Computed values

1. ordered Cu4Si0.5Ge0.5 [No. 83]: HSEsol volume 11.8 Å³/atom
2. orthorhombic Ti3Sn: DFT (PBEsol) volume 17.3 Å³/atom
3. intermetallic TiNb3Al8 [No. 8]: MACE-MPA-0 (machine-learned potential) volume 16.0 Å³/atom
4. intermetallic Ti3NiAg2Al15 [No. 8]: HSEsol volume 15.8 Å³/atom
5. intermetallic TiVMo2Pd2 [No. 74]: HSE06 hybrid DFT volume 14.9 Å³/atom
6. lanthanum copper sulfide LaCuS2 [No. 62]: SevenNet-l3i5 (machine-learned potential) volume 23.5 Å³/atom; vs experiment: LaCuS2 (P21/c): volume = 20.86 Å³/atom (diffraction)
7. Ti5Co4Al [P4/mmm]: DFT (PBEsol) volume 13.4 Å³/atom
8. Hf3Zr5C4S2O2 [No. 6]: r2SCAN meta-GGA volume 13.9 Å³/atom
9. MnAuAg [I4mm]: DFT (PBEsol) volume 16.0 Å³/atom
10. gallium selenide Ga2Se5 [No. 12]: SCAN+rVV10 volume 25.0 Å³/atom
11. intermetallic Zr2NiZn3 [No. 194]: DFT (PBEsol) volume 15.3 Å³/atom
12. hafnium germanate [No. 18]: r2SCAN meta-GGA volume 10.6 Å³/atom; vs experiment: HfGeO4 (I41/a): volume = 10.34 Å³/atom (diffraction)
13. LaBiO2Te [Fmm2]: r2SCAN meta-GGA volume 21.3 Å³/atom
14. chalcopyrite copper gallium telluride: r2SCAN meta-GGA volume 27.3 Å³/atom
15. InGa4P4Sb [No. 44]: PET-OMat-S+D3(BJ) (machine-learned potential) volume 22.6 Å³/atom
16. intermetallic HfFe2Al [No. 71]: MACE-MPA-0 (machine-learned potential) volume 13.7 Å³/atom